Compound  Symmetry  System  Theory  Remark  Result  measured
FeRbSe2  No. 15  P at the Se position, 1 out of 16  r2SCAN+rVV10  doubtful  computed max. energy gap near EF 0.554 eV  -
Be2CuGaS4  No. 121  Si at the Ga position, 1 out of 4  DFT-r2SCAN  -  computed max. energy gap near EF 1.879 eV; computed E_LUMO − E_HOMO 0.000 eV  -
Be2CuGaSe4  No. 121  Ag at the Cu position, 1 out of 4  DFT-HSE06  -  computed max. energy gap near EF 2.752 eV; computed E_LUMO − E_HOMO 2.752 eV  -
Bi2MnS4  No. 12  neutral antisite S on the Mn sublattice (site 1 of 2), periodic cell with 28 atoms  DFT-HSE06  not the ground state  computed max. energy gap near EF 0.650 eV; computed E_LUMO − E_HOMO 0.315 eV; cell spin magnetic moment 13 μB; maximum local spin moment 4.504 μB  -
kesterite-type Cu2GeTe4Zn  -  Cd at the Cu position (site 2 of 2), 25% Cd substitution  DFT-HSE06  -  computed max. energy gap near EF 0.483 eV; computed E_LUMO − E_HOMO 0.000 eV  -
Ba2ZnO3  C2/c  Y substituting for Ba (site 1 of 2), 1 in 8  DD-r2SCANH  -  computed max. energy gap near EF 3.512 eV; computed E_LUMO − E_HOMO 0.000 eV  -
AlInP2  No. 25  neutral missing P atom (site 5 of 6), periodic cell with 24 atoms  DFT-HSE06  -  computed max. energy gap near EF 0.982 eV; computed E_LUMO − E_HOMO 0.000 eV  Al0.5In0.5P (alloy, F-43m): smallest direct gap = 2.69 eV (film, 5 K)
rutile-type CaCl2  -  Y at the Ca position, 1 out of 8  DFT-HSE06  -  computed max. energy gap near EF 5.458 eV; computed E_LUMO − E_HOMO 1.211 eV; cell spin magnetic moment 1 μB; maximum local spin moment 0.515 μB  undoped CaCl2 (Pnnm): band gap = 10.5 eV (single crystal, XPS and quantum yield)
WMo3S3Se5  Pm  Te substituting for Se (site 4 of 5), 1 in 10  DD-r2SCANH  -  computed max. energy gap near EF 1.222 eV; computed E_LUMO − E_HOMO 1.222 eV  -
Al2As3In  No. 9  Ga at the In position, 1 out of 8  DFT-PBEsol  -  computed max. energy gap near EF 1.127 eV; computed E_LUMO − E_HOMO 1.127 eV  -
In4GaAlN6  R3  -  TPSSh  -  computed max. energy gap near EF 1.040 eV; computed E_LUMO − E_HOMO 1.040 eV  -
I  No. 63  neutral native I interstitial, periodic cell with 32 atoms  HSE06+D3(BJ)  doubtful: the k-mesh, or the interpolation on it, may be too coarse  computed max. energy gap near EF 0.740 eV  undoped I (phase not stated): band gap = 1.3 eV (approximate)
Ba2OTe  No. 129  Sb at the Te position, 25% Sb substitution  DFT-HSE06  doubtful: the cells may be in different spin or electronic states, so their differences needn't come from the stated change  computed max. energy gap near EF 1.523 eV; computed E_LUMO − E_HOMO 0.000 eV; maximum local spin moment 0.510 μB  undoped Ba2OTe (P4/nmm): optical gap = 3.0 eV (approximate value)
Cu2H2NaO10Se2  No. 12  -  DFT-PBEsol  -  computed max. energy gap near EF 1.110 eV; computed E_LUMO − E_HOMO 0.000 eV  -
In5NP2As2  Cm  neutral In interstitial, 30-atom cell  DFT-HSE06  -  computed max. energy gap near EF 0.358 eV; computed E_LUMO − E_HOMO 0.000 eV  -
ClH2LiO  No. 51  F at the O position, 1 out of 8  DFT-HSE06  -  computed max. energy gap near EF 6.131 eV; computed E_LUMO − E_HOMO 0.000 eV  -
Cd8Se7Te  Pm  neutral Se vacancy (site 2 of 5), 32-atom cell  vdW-DF-cx  -  computed max. energy gap near EF 1.312 eV; computed E_LUMO − E_HOMO 1.312 eV  -
In7RuSb8  No. 115  far configuration  DFT-HSE06  doubtful  computed max. energy gap near EF 0.440 eV; computed E_LUMO − E_HOMO 0.440 eV  -
orthorhombic perovskite GeO3Zn  -  Fe at the Zn position, 1 out of 8  HISS  doubtful  computed max. energy gap near EF 2.927 eV  -
Ga2In3P2Sb3  No. 5  neutral antisite P on the Sb sublattice (site 1 of 2), periodic cell with 30 atoms  PBE0  -  computed max. energy gap near EF 1.302 eV; computed E_LUMO − E_HOMO 1.302 eV  -
Cd3Hg4S8Zn  No. 6  Ga at the Cd position (site 3 of 3), 1 out of 6  r2SCAN+D4  -  computed max. energy gap near EF 0.485 eV; computed E_LUMO − E_HOMO 0.000 eV  -
CsS2Sc  No. 166  Mg at the Sc position, 1 out of 7  r2SCAN+rVV10  -  computed max. energy gap near EF 2.071 eV; computed E_LUMO − E_HOMO 0.000 eV  -
orthorhombic MgSiN2  Pna21  Ru substituting for Si, 1 in 8  GW (G0W0@r2SCAN)  -  computed max. energy gap near EF 2.337 eV; computed E_LUMO − E_HOMO 2.337 eV  undoped MgSiN2 (Pna21): band gap = 5.6 eV (X-ray emission and absorption)
Cd2Mg2Se3Te  No. 8  neutral missing Se atom (next to 3 Cd and 1 Mg), periodic cell with 32 atoms  DFT-HSE06  -  computed max. energy gap near EF 2.116 eV; computed E_LUMO − E_HOMO 2.116 eV  -
Ag2K3RbSb2  No. 6  -  DFT-HSE06  -  computed max. energy gap near EF 1.674 eV; computed E_LUMO − E_HOMO 1.674 eV  -
CoGe2O7Sr2  No. 113  -  DFT-r2SCAN  -  computed max. energy gap near EF 1.391 eV; computed E_LUMO − E_HOMO 1.391 eV  -
Al3As8Ga5  No. 160  Pb at the Al position (site 2 of 3), 1 out of 9  r2SCAN+rVV10  doubtful  computed max. energy gap near EF 0.697 eV  -
ScGeNbO6  P42nm  Fe substituting for Ge, 12.5% Fe  DFT-HSE06  -  computed max. energy gap near EF 2.095 eV; computed E_LUMO − E_HOMO 2.095 eV; cell spin magnetic moment 4 μB; maximum local spin moment 3.438 μB  -
Au3NaTe4Ti  No. 215  Se at the Te position, 1 out of 16  DFT-r2SCAN  -  computed max. energy gap near EF 0.866 eV; computed E_LUMO − E_HOMO 0.866 eV  -
Hg3MgTe6Zn2  No. 156  In at the Hg position (site 1 of 3), 1 out of 9  DFT-HSE06  -  computed max. energy gap near EF 0.602 eV; computed E_LUMO − E_HOMO 0.000 eV  -
InSiTe3  -  nanosheet  DFT-HSE06  -  computed max. energy gap near EF 1.526 eV; computed E_LUMO − E_HOMO 1.526 eV  -
Mo3Se6Te2W  No. 187  -  DD-RSH-CAM  -  computed max. energy gap near EF 0.993 eV; computed E_LUMO − E_HOMO 0.993 eV  -